triclinic As₂SnTeSe₄ (P1)
functional: GW (G0W0 from HSE06)
theoretical smallest direct gap: 1.977 eV

trigonal GeSn₄S₇Se₃ (P3m1)
functional: rev-vdW-DF2
mean atomic volume: 23.3 Å³/atom

monoclinic silicon tetrachloride (C2/c)
functional: HSE06+D3
remark: doubtful: two programs disagree under rev-vdW-DF2
lattice parameter b: 5.579 Å
unit cell dimension c: 10.89 Å

LuPd5Ge2 (Immm)
functional: PET-OMat-S (machine-learned potential)
formation energy: -0.63 eV atom⁻¹

AgGaSe2 (P3m1)
functional: PBEsol
density of states within about 0.2 eV of the Fermi energy: 0.117 states/eV per atom

C10HgMn2O10 (P-1), at 3 GPa
functional: r²SCAN+rVV10
mean atomic volume: 12.9 Å³/atom
experiment: C10HgMn2O10 (P-1) at ambient pressure: volume 16.19 Å³/atom (diffraction)

orthorhombic BiSr₂I (Imma)
functional: r2SCAN
hole eff. mass (directional harmonic avg.): 0.272 mₑ
relative energy E_rel (reference: R3̄m ordering): 32.59 meV/atom

CoTi3Cu4 (P4mm), +5.4% shear strain between [110] and [001]
functional: r2SCAN
density of states within about 0.2 eV of the Fermi energy: 0.952 states/eV per atom
strain energy: 8.675 meV/atom
σ_shear: 3.938 GPa

tetragonal Cu₃Zr₅ (P4/mmm), +1.5% biaxial strain in the (001) plane
functional: r2SCAN
reflectivity at 589 nm: 55.69 %
index of refraction at 589 nm: 3.068
k (589 nm): 3.339
index of refraction at 193 nm: 1.181
k (193 nm): 1.978

orthorhombic Ga₆Cr₆Mn (Immm)
functional: r2SCAN
mean atomic volume: 14.0 Å³/atom

tetragonal Ni₂CrMg₅O₈ (P4/mmm)
functional: LDA
remark: doubtful: the run may have ended in a false, metastable or unconverged electronic or spin state
density of states within about 0.4 eV of the Fermi energy: 0.752 states/eV per atom
maximum site-projected spin moment: 0.000 Bohr magnetons

δ-AuSn (P63/mmc)
functional: MVS
density of states within about 0.2 eV of the Fermi energy: 0.321 states/eV per atom
mean magnitude of the group velocity on the Fermi surface: 12.20 10⁵ m/s

hexagonal Ni₂Co₃Ba (P6/mmm)
functional: PET-OMat-S (machine-learned potential)
lowest zone-center optical phonon frequency (negative if imaginary): 48.59 cm^-1

trigonal NiSrSO₆ (P312)
functional: PBEsol
hole eff. mass (directional harmonic avg.): 2.504 mₑ
modulus of rigidity (Hill average): 62.96 GPa
Young's modulus (Voigt–Reuss–Hill average): 162.2 GPa
second-order elastic constant C11: 268.9 GPa
second-order elastic constant C12: 103.1 GPa

BeCd5Te6 (P3m1), -2.4% biaxial strain in the (11-20) plane
functional: HSE06
theoretical bandgap energy: 1.76 eV

monoclinic Al₅NiRu₄ (C2/m), +3% uniaxial strain along [010]
functional: vdW-DF-cx
density of states within about 0.2 eV of the Fermi energy: 0.510 states/eV per atom